Simulation summary

Mg2ScPd3 (P4/mmm) by DFT-r2SCAN (remark: without LO-TO splitting) → highest Γ-point phonon frequency 301 1/cm
Ga3AlSb4 (Cm) by DFT-PBEsol (remark: without LO-TO splitting) → highest Γ-point phonon frequency 322 1/cm
GeBi2Te4 (R-3m) by rVV10 (remark: without LO-TO splitting) → highest Γ-point phonon frequency 140 1/cm [lab value: highest zone-centre phonon = 159.8 cm⁻¹ (single crystal, 4 K, Raman scattering)]
Rh4NiRuAl6 (I4/mmm) by DFT-r2SCAN (remark: without LO-TO splitting) → highest Γ-point phonon frequency 402 1/cm
Zr4CoAg (P4/mmm) by DFT-r2SCAN (remark: without LO-TO splitting) → highest Γ-point phonon frequency 225 1/cm
SrCaF4 (R-3m) by DFT-r2SCAN (remark: without LO-TO splitting) → highest Γ-point phonon frequency 333 1/cm
KHBr2 (I4/mcm) by PET-MAD-S 1.6 (machine-learned potential) (remark: without LO-TO splitting) → highest Γ-point phonon frequency 805 1/cm
CaMg2CdO4 (Cmmm), ε_biax = +3% in the (001) plane, all other strains zero by DFT-r2SCAN (remark: without LO-TO splitting) → highest Γ-point phonon frequency 544 1/cm
Sc2PN (P4/mmm), at a pressure of 3 GPa by PET-OMat-S (machine-learned potential) (remark: without LO-TO splitting) → highest Γ-point phonon frequency 436 1/cm
In2Ga3AsBi4 (Imm2) by DFT-PBEsol (remark: without LO-TO splitting) → highest Γ-point phonon frequency 200 1/cm
MgAl4As4Se (R3m), on the lattice of CdAl4As4Se by DFT-PBEsol (remark: without LO-TO splitting) → highest Γ-point phonon frequency 374 1/cm
CdHgSeTe (P3m1) by DFT-r2SCAN (remark: without LO-TO splitting) → highest Γ-point phonon frequency 178 1/cm